cubic antiperovskite Ca3OSn, -1.5% [111] uniaxial strain by HSE06 hybrid DFT (remark: doubtful) => calculated band-gap energy 0.42 eV
zirconium trisulfide (Cmcm), at a pressure of 4.5 GPa by DFT-LDA => calculated band-gap energy 0.56 eV [lab value: ZrS3 (P21/m) at ambient pressure: band gap 1.91 eV]
PtS8Sn2Zr (P3m1), uniaxially strained by +3% along [1-100], zero transverse strain by HSE06 hybrid DFT => calculated band-gap energy 1.37 eV
Cr7Ge (Pm-3), -2% biaxial strain parallel to (111) by r2SCAN meta-GGA => calculated band-gap energy 0.00 eV
nickel metaborate (C2/c), 90° spin spiral by HSE06 hybrid DFT => calculated band-gap energy 5.20 eV
AlB2LuO6 (R-3) by r2SCAN meta-GGA => calculated band-gap energy 6.46 eV
MnRuRhGa (R3m), at 3 GPa by HSE06 hybrid DFT => calculated band-gap energy 0.00 eV
Ar (Fm-3m), at 2 GPa by HSE06+D3 => calculated band-gap energy 10.60 eV [lab value: Ar (solid) at ambient pressure: band gap 14.15 eV (20 K, from exciton series limit, vacuum ultraviolet reflectance)]